trigonal Al4Hf4MgC7 (P-3m1) by DFT (r2SCAN) -> E_form -0.58 eV atom⁻¹
tetragonal NbZrGe (I4/mmm) by DFT (PBEsol) -> volumetric mass density 7.84 g cm⁻³, density of states at the Fermi energy 0.48 per eV per atom
tetragonal In13Ca2Sb (P4/mmm) by r2SCAN+rVV10 -> bulk modulus B 44 GPa
WMoSe4 (P-6m2) by r2SCAN+rVV10 -> calculated VBM–CBM gap 1.06 eV; vs observed: Mo0.5W0.5Se2 (monolayer, P63/mmc): optical gap = 1.57 eV (monolayer, 300 K, photoluminescence)
triclinic Ti3HfCa4Si4O20 (P-1), gap: G0W0, wavelength: 266, thickness: 500 by r2SCAN with independent particles and G0W0's gap, at 266 nm -> refractive index at 266 nm (for photon energies below the direct gap) 2.06, double refraction at 266 nm (if that is longer than the direct-gap wavelength) 0.241
LiTaSe2 (R3m), temperature: 300 by Boltzmann equation in PET-MAD, on a structure that the potential relaxed and DFT didn't -> off-diagonal share of the lattice thermal conductivity at room temperature in an MLIP-based BTE calculation 1.56 %, four-phonon scattering fraction for heat-carrying phonons at room temperature (BTE, MLIP) 14.6 %, MLIP-BTE mean free path Λ50 at 50% thermal conductivity accumulation at room temperature 22.8 nm, lattice thermal conductivity along the a axis at room temperature from the Boltzmann transport equation with a machine learning interatomic potential 6.99 W/mK, lattice thermal conductivity κb at room temperature from BTE calculations with an ML potential 6.99 W/mK, lattice thermal conductivity along [001] at room temperature obtained by solving the BTE with MLIP force constants 2.17 W/mK
tetragonal Cd2PI (I-42d), temperature: 300 by hybrid DFT (HSE06) -> HSE06 BTE lattice thermal conductivity κL in the best-conducting direction at room temperature 0.62 W/mK, Tr(κL)/3 of the isotope-pure crystal at room temperature from the phonon Boltzmann equation with HSE06 0.56 W/mK, four-phonon scattering rate normalized to the total rate for heat-carrying phonons at room temperature (BTE at the HSE06 level) 27.4 %, phonon MFP at 50% of cumulative κL at room temperature from the HSE06 Boltzmann transport equation 5.9 nm, HSE06 lattice thermal conductivity in the a direction at room temperature from the phonon BTE 0.52 W/mK, bb component of the lattice thermal conductivity tensor at room temperature (BTE with HSE06 force constants) 0.52 W/mK
tetragonal MgAg2GeS4 (I-42m), temperature: 900, bands: hse06, carriers: holes, doping: 19 by r2SCAN's bands fitted to HSE06's (with spin-orbit coupling) -> energy gap Eg of the band structure used, at the HSE06+SOC level 1.99 eV
(0001)-oriented trigonal Ba2C6F3 surface (P-3m1) by DFT (r2SCAN) -> γ_surf 0.38 J m-2
monoclinic LiVO3 (C2/c) by DFT (r2SCAN) -> volumetric mass density 3.02 g cm⁻³, energy above the lowest-energy combination of other phases -4 meV/atom, cohesive energy 5.47 eV atom⁻¹; vs observed: density = 3.0005 g/cm³ (monoclinic)
(331)-oriented cubic FeMnSi2 surface (Fm-3m) by DFT (r2SCAN) -> work function φ 4.33 eV
tetragonal ZnAu2Na2 (I4/mmm) by DFT (r2SCAN) -> volumetric mass density 6.86 g cm⁻³, energy above the lowest-energy combination of other phases 200 meV/atom, cohesive energy 2.23 eV atom⁻¹, density of states at the Fermi energy 0.29 per eV per atom
cubic Be4FeGe (F-43m) by DFT (r2SCAN) -> volumetric mass density 5.23 g cm⁻³, energy above the lowest-energy combination of other phases 138 meV/atom, cohesive energy 3.94 eV atom⁻¹, density of states at the Fermi energy 0.04 per eV per atom
hexagonal RhGa3Au4O8 (P6_3/mmc), temperature: 300, grain: 50 by Boltzmann equation in PET-MAD, on a structure that the potential relaxed and DFT didn't -> four-phonon scattering fraction for heat-carrying phonons at room temperature (BTE, MLIP) 7.7 %, MLIP-BTE mean free path Λ50 at 50% thermal conductivity accumulation at room temperature 103.4 nm, lattice thermal conductivity along the a axis at room temperature from the Boltzmann transport equation with a machine learning interatomic potential 16.59 W/mK, lattice thermal conductivity κb at room temperature from BTE calculations with an ML potential 16.59 W/mK, lattice thermal conductivity along [001] at room temperature obtained by solving the BTE with MLIP force constants 22.83 W/mK, mean phonon thermal conductivity κph at room temperature and 50 nm grain size from the Boltzmann transport equation with a machine-learned interatomic potential 6.78 W/mK
NdTiTaO6 (C2) by r2SCANh (remark: 4f levels left out) -> calculated direct band gap 4.99 eV
CaAlAsO4 (Ccc2) by DFT (r2SCAN) -> low-frequency dielectric constant 7.4
rhombohedral Ag3Ti3C2 (R-3m) by DFT (r2SCAN) -> cell volume per atom 14.1 Å^3/atom
rhombohedral GaAsSe (R-3m) by hybrid DFT (HSE06) -> calculated VBM–CBM gap 0.97 eV
trigonal Ga3NaN3H (P3m1) by hybrid DFT (HSE06) -> calculated direct band gap 2.36 eV, volumetric mass density 4.90 g cm⁻³, energy above the lowest-energy combination of other phases 45 meV/atom
BeAlB (F-43m) by hybrid DFT (HSE06) -> calculated direct band gap 2.94 eV
monoclinic V2Nb3Al10Li5N20 (P2_1) by DFT (r2SCAN) -> cell volume per atom 11.1 Å^3/atom
orthorhombic BiGa2Sb2 (Cmc2_1) by BEEF-vdW -> cell volume per atom 33.4 Å^3/atom
trigonal AlGa2CaON3 (P3m1), temperature: 300 by DFT (r2SCAN) -> highest principal lattice thermal conductivity (LTC) at room temperature from an r2SCAN phonon BTE calculation 54.07 W/mK, isotropic average of the lattice thermal conductivity tensor at room temperature without isotopic disorder (phonon Boltzmann equation, r2SCAN meta-GGA) 49.74 W/mK, four-phonon scattering rate of heat-carrying phonons normalized to their total rate at room temperature (Boltzmann equation, r2SCAN functional) 4.0 %, phonon mean free path at 50% cumulative lattice thermal conductivity at room temperature (BTE, r2SCAN) 77.5 nm, r2SCAN-BTE κl ∥ a at room temperature 54.07 W/mK, κ_lat,b (300 K, BTE, r2SCAN) 54.07 W/mK
cubic Ti4CdBa3O12 (Im-3m) by hybrid DFT (HSE06) (remark: without LO-TO splitting) -> highest Γ-point phonon frequency 767 cm-1
Zn4Ga5Al3O16 (R3m) by DFT (r2SCAN) -> E_form -2.31 eV atom⁻¹
orthorhombic Zn2HgSe3 (Imm2), bands: hse06, direction: fastest, kelvin: 300, field: 100, length: 50 by ensemble Monte Carlo (on r2SCAN's valleys corrected by HSE06) -> peak electron drift velocity 1.75 10⁷ cm/s, electric field to reach 90% of the maximum electron drift velocity 15 kV/cm, field E_peak of maximum electron drift velocity 20 kV/cm, relative decrease in electron velocity between the peak-velocity field and twice that field 34 %, electron drift velocity at 100 kV/cm 0.67 10⁷ cm/s, mean electron energy ⟨E⟩ (F = 100 kV/cm) 1.193 eV
Y5Pd2Bi (I4/mcm) by DFT (r2SCAN) -> bulk modulus B 66 GPa
rhombohedral SnBa3S4 (R3m) by at 0 K, r2SCAN+rVV10 -> maximum rij^S 3.39 pm/V, n³r^S in the optimum orientation 42.1 pm/V, maximum clamped n³r/ε (ε along the applied field) 3.26 pm/V
tetragonal NiBe2O3 (P-4m2) by DD-RSH-CAM -> calculated DD-RSH-CAM direct–fundamental gap difference Eg,dir − Eg 0.08 eV
ZnCo3S4 (P3m1) by DFT (r2SCAN) -> E_form -0.60 eV atom⁻¹
Mg4Zr3N7 (R3) by phonons alone in r2SCAN, at 300 K -> r2SCAN electron mean free path at room temperature 5.8 nm
rhombohedral Pb2Ta2CS2 (R-3m) by rev-vdW-DF2 -> volumetric mass density 10.01 g cm⁻³, energy above the lowest-energy combination of other phases 23 meV/atom, density of states at the Fermi energy 0.32 per eV per atom